Calculated properties

Compound & Symmetry & Case & Theory & Average volume per atom [Å³ per atom] & expt. \\
\hline
tin disulfide & R3̄m, no. 166 & uniaxial strain ε = +1.5% along [11̄00] & rVV10 & 23.8 & - \\
InPd & P6₃/mmc, no. 194 & - & rSCAN & 20.3 & - \\
RuTiTe & F4̄3m, no. 216 & - & r2SCAN & 19.0 & - \\
InAg₂Au₃ & P6̄m2, no. 187 & - & PBEsol & 17.7 & - \\
BiHgLaO & P4/nmm, no. 129 & - & SCAN+rVV10 & 23.5 & - \\
AlRh₅ & P4/mmm, no. 123 & - & LDA & 13.2 & - \\
ordered Ga₀.₅Al₀.₅As₀.₂₅Sb₀.₇₅ & R3m, no. 160 & - & MS-B86bl & 28.1 & - \\
AgAlS2 & P-4m2 & - & MACE-MPA-0+D3(BJ) (machine-learned potential) & 20.7 & AgAlS2 (P3m1): volume = 18.14 Å³/atom (diffraction) \\